Simulation summary

crystal; space group; case; functional; remark; result; observed
lead-tin yellow type I; I4/mmm; external pressure of 12 GPa; evGW0@PBEsol; -; calculated energy gap 2.69 eV; -
beta-iron monoboride; -; -; PBEsol; -; average volume per atom 7.8 Å³/atom; volume 8.23 Å³/atom (300 K, diffraction)
Li2GeTe3; Cc; -; HSE06; -; calculated energy gap 1.09 eV; -
SrPbSn2O6; I-42m; -; r2SCAN; -; "hole eff. mass (directional harmonic avg.) 1.429 m₀; median photon energy hν for optical transitions 7.755 eV"; -
Magnéli phase Ti9O17; -; (010) biaxial strain, ε = +1%; HSE06; -; average volume per atom 10.5 Å³/atom; unstrained Ti9O17 (P-1): volume 10.53 Å³/atom (diffraction)
Sn3Pb4SeTe6; C2/m; -; r2SCAN; -; "ρ_calc 7.279 g/cm3; average distance from each atom to its closest neighbor 3.143 Å; lattice parameter a 14.35 Å; b-axis lattice constant 6.434 Å; c-axis length 10.13 Å; β angle of the conventional unit cell 98.23 °"; -
Y2SnTe4; Cm; external pressure of 0.5 GPa; PET-OMat-S (machine-learned potential); -; average volume per atom 34.9 Å³/atom; -
ordered MgS0.5Se0.25Te0.25; P3m1; (0001) biaxial strain, ε = +2%; PBEsol; -; "E(ε) − E(0) 4.183 meV per atom; half-trace of the in-plane stress tensor (compression negative) 1.255 GPa"; -
TiMo4Ge3; I4/mmm; -; HSE06; without LO-TO splitting; top zone-centre optical mode 290 cm^-1; -
Zr3CrIn2C2; P3m1; -; AM05; doubtful: it includes the strain energy of another functional's geometry; formation energy -0.51 eV per atom; -
Mg3RhO6; R-3; -; PET-OMat-S (machine-learned potential); -; incompressibility 127 GPa; -
CaPd4O8; R-3m; +3% biaxial strain in the (0001) plane; r²SCAN+rVV10; doubtful: the average over energy may be far from the value at the Fermi level itself, and can even change the other way; electronic density of states near the Fermi level (within about 0.4 eV) 0.705 states/eV per atom; -
BaLaO6I; P312; -; r2SCAN; -; average volume per atom 17.8 Å³/atom; -
Mg2Ni2Si3; C2/m; external pressure of 4 GPa; r2SCAN; -; "longest Si bond length in the first coordination shell 2.946 Å; volume change -3.073 %"; -
La3TiAl2O9; P-3m1; +3% equibiaxial strain in (11-20), other strain components zero; PBEsol; -; "electronic density of states near the Fermi level (within about 0.4 eV) 0.339 states/eV per atom; spin polarization near the Fermi level 47.52 %; largest local magnetic moment (spin contribution) 0.601 μB; E(ε) − E(0) 25.45 meV per atom; half-trace of the in-plane stress tensor (compression negative) 11.77 GPa"; -
ordered SnSe0.5Te0.5; Cm; -; HSE06; -; calculated energy gap 0.69 eV; -